Within r²SCAN, LiAuF₆ (R3̄, #148) (under biaxial strain of +1.6% in the (0001) plane, other dimensions fixed) (remark: without LO-TO splitting) is found to have a top zone-centre optical mode of 624 cm-1.

In2GaAlN4 (P21) (+4.5% shear strain between [100] and [010]) was studied in PET-MAD-S 1.6 (machine-learned potential) (remark: without LO-TO splitting), where its top zone-centre optical mode equals 716 cm-1.

Within SevenNet-l3i5 (machine-learned potential), PdCoSi2 (Pmc21) (remark: without LO-TO splitting) is found to have a top zone-centre optical mode of 379 cm-1.

V₂RuNiSi₂ (R3m, #160) was studied in PET-OMat-S (machine-learned potential) (remark: without LO-TO splitting), where its top zone-centre optical mode equals 333 cm-1.

MgZnO2 (P4mm) (+1.5% uniaxial strain along [001]) was studied in GGA-PBEsol (remark: without LO-TO splitting), where its top zone-centre optical mode equals 593 cm-1.

AgInSe₂ (P3m1, #156) was studied in PET-OMat-S (machine-learned potential) (remark: without LO-TO splitting), where its top zone-centre optical mode equals 203 cm-1. As measured, AgInSe2 (I-42d) has a highest zone-centre phonon of 219 cm⁻¹ (single crystal, polarised far-infrared reflectivity at room temperature).

TaNbP2 (Imm2) (+3% biaxial strain in the (001) plane, other dimensions held) was studied in rev-vdW-DF2 (remark: without LO-TO splitting), where its top zone-centre optical mode equals 374 cm-1.

Within MACE-MPA-0 (machine-learned potential), Al3Hf2C2N3 (Imm2) (remark: without LO-TO splitting) is found to have a top zone-centre optical mode of 723 cm-1.

Within rev-vdW-DF2, CdSnO₂ (P4mm, #99) (1 GPa) (remark: without LO-TO splitting) is found to have a top zone-centre optical mode of 467 cm-1.

Within SevenNet-l3i5 (machine-learned potential), Ga2AlInSe6 (Cm) (remark: without LO-TO splitting) is found to have a top zone-centre optical mode of 396 cm-1.

Within GGA-PBEsol, ZrCd₂ (I4/mmm, #139) ((001) in-plane biaxial strain of +3%) (remark: without LO-TO splitting) is found to have a top zone-centre optical mode of 151 cm-1.

BaCaRu₂O₆ (Imm2, #44) was studied in MACE-MPA-0 (machine-learned potential) (remark: without LO-TO splitting), where its top zone-centre optical mode equals 570 cm-1.

Within GGA-PBE, rock-salt LaS (Fm3̄m, #225) ((001) in-plane biaxial strain of +2%) (remark: without LO-TO splitting) is found to have a top zone-centre optical mode of 256 cm-1.

Within SevenNet-l3i5 (machine-learned potential), AgRu₃Si₂ (P6/mmm, #191) (remark: without LO-TO splitting) is found to have a top zone-centre optical mode of 432 cm-1.

Within SevenNet-l3i5 (machine-learned potential), Cs₂TaPAs (Immm, #71) (remark: doubtful: it relaxed to a cell whose proportions differ from the given one's by over 8%; without LO-TO splitting) is found to have a top zone-centre optical mode of 288 cm-1.

Within CHGNet 0.3.0+D3(BJ) (machine-learned potential), rutile SnO2 (P42/mnm) (-0.75% uniaxial strain along [001]) (remark: without LO-TO splitting) is found to have a top zone-centre optical mode of 647 cm-1. Measurements on unstrained SnO2 (rutile, P42/mnm) find a highest zone-centre phonon of 776 cm⁻¹ (B2g Raman).

Within PET-OMAD-S (machine-learned potential), SnGe₂N₄ (Imma, #74) (remark: without LO-TO splitting) is found to have a top zone-centre optical mode of 770 cm-1.

Within GGA-PBE, rock-salt TaC (Fm3̄m, #225) (remark: without LO-TO splitting) is found to have a top zone-centre optical mode of 539 cm-1.

Within GGA-PBEsol, BaFBr (P4/nmm, #129) (at the lattice parameters of SrFBr) (remark: without LO-TO splitting) is found to have a top zone-centre optical mode of 321 cm-1.

ScNbO4 (P-4m2) was studied in MACE-MPA-0 (machine-learned potential) (remark: without LO-TO splitting), where its top zone-centre optical mode equals 613 cm-1.

Within GGA-PBE, rock-salt YN (Fm3̄m, #225) (uniaxial ε_[110] = +1.6%, ε⊥ = 0) (remark: without LO-TO splitting) is found to have a top zone-centre optical mode of 185 cm-1.

Within MACE-MPA-0 (machine-learned potential), NaCl-type LaAs ((001) in-plane biaxial strain of -1%) (remark: without LO-TO splitting) is found to have a top zone-centre optical mode of 132 cm-1.

Within PET-MAD-S 1.6 (machine-learned potential), AlCu (P6̄m2, #187) (-1% strain applied along the [11̄00] axis) (remark: without LO-TO splitting) is found to have a top zone-centre optical mode of 314 cm-1.

La₃Si₇ (Cmmm, #65) was studied in PET-MAD-S 1.6 (machine-learned potential) (remark: without LO-TO splitting), where its top zone-centre optical mode equals 362 cm-1.

In3PAs2 (Imm2) was studied in PET-OMAD-S (machine-learned potential) (remark: without LO-TO splitting), where its top zone-centre optical mode equals 309 cm-1.

CoCuIn2 (P4/mmm) was studied in GGA-PBEsol (remark: not the ground state; without LO-TO splitting), where its top zone-centre optical mode equals 183 cm-1.

Within MEAM (force field), Fe₉Co₅Ni₂ (P4/mmm, #123) (remark: without LO-TO splitting) is found to have a top zone-centre optical mode of 307 cm-1.

Within r²SCAN+D3(BJ), trigonal Te (remark: without LO-TO splitting) is found to have a top zone-centre optical mode of 138 cm-1. Measurements on Te (P3221) find a highest zone-centre phonon of 142 cm⁻¹ (crystalline tellurium, Raman scattering).

Within PET-OMat-S (machine-learned potential), InGa₂P₂Sb (Imm2, #44) (remark: without LO-TO splitting) is found to have a top zone-centre optical mode of 337 cm-1.

Al₃GaSb₂As₂ (Fmm2, #42) was studied in GGA-PBEsol (remark: without LO-TO splitting), where its top zone-centre optical mode equals 344 cm-1.

BiSbO₄ (Cmmm, #65) (uniaxial ε_[010] = +2.4%, ε⊥ = 0) was studied in GGA-PBE (remark: without LO-TO splitting), where its top zone-centre optical mode equals 658 cm-1. Experiment gives unstrained BiSbO4 (C2/c) a highest zone-centre phonon of 783 cm⁻¹ (powder, Raman).

RuCoAl₂ (Fm3̄m, #225) (-1.6% strain applied along the [111] axis) was studied in PET-OMat-S (machine-learned potential) (remark: without LO-TO splitting), where its top zone-centre optical mode equals 357 cm-1.